Simulation summary

According to SevenNet-l3i5 (machine-learned potential), Ba2Sr2MoRuO8 (Amm2) (+2% biaxial strain in the (001) plane, other dimensions held) has a total energy per atom referenced to zero strain of 10.14 meV per atom and an average in-plane normal stress (+ tensile, − compressive) of 4.980 GPa.
According to PBE, NaK2Cl3 (P-3m1) (-1.2% (0001) biaxial strain) has an average in-plane normal stress (+ tensile, − compressive) of -0.366 GPa.
According to r2SCAN, chalcopyrite CdSnAs2 (I-42d) has an elastic constant C44 of 35.12 GPa, a Voigt-Reuss-Hill Poisson ratio ν_VRH of 0.300, a polycrystalline longitudinal elastic wave velocity v_l of 4.020 km/s, a shear sound speed (polycrystalline) of 2.150 km/s and a Θ_D (elastic) of 234.3 K. When CdSnAs2 (I-42d) is measured, the transverse speed of sound is 2.06 km/s and the Debye temperature is 234 K (from lattice thermal conductivity and specific heat near 4 K).
According to PBEsol+D3(BJ), 4H-ZnS (remark: doubtful: it includes the strain energy of another functional's geometry) has a formation energy per atom of -0.85 eV atom⁻¹. Experimentally, ZnS (sphalerite, F-43m) has a formation enthalpy of -205.98 kJ/mol (298.15 K).
At the GFN1-xTB (tight binding) level, zincblende GaP (F-43m) (+2.4% (001) biaxial strain) shows a cell volume per atom of 23.1 Å³ per atom. When unstrained GaP (F-43m) is measured, the volume is 20.24 Å³/atom (diffraction).
At the PET-OMat-S (machine-learned potential) level, NiPdSi (P-62m) shows a formation energy per atom of -0.62 eV atom⁻¹.
According to WC, rocksalt ZnO (Fm-3m) (+1% [110] uniaxial strain) has a computed minimum direct band gap of 2.155 eV. In the lab, unstrained ZnO (adamantine, P63mc) shows a band gap of 3.3 eV (300 K).
At the HSE06 level, ZnPbS2 (P-6m2) shows a computed minimum direct band gap of 1.817 eV.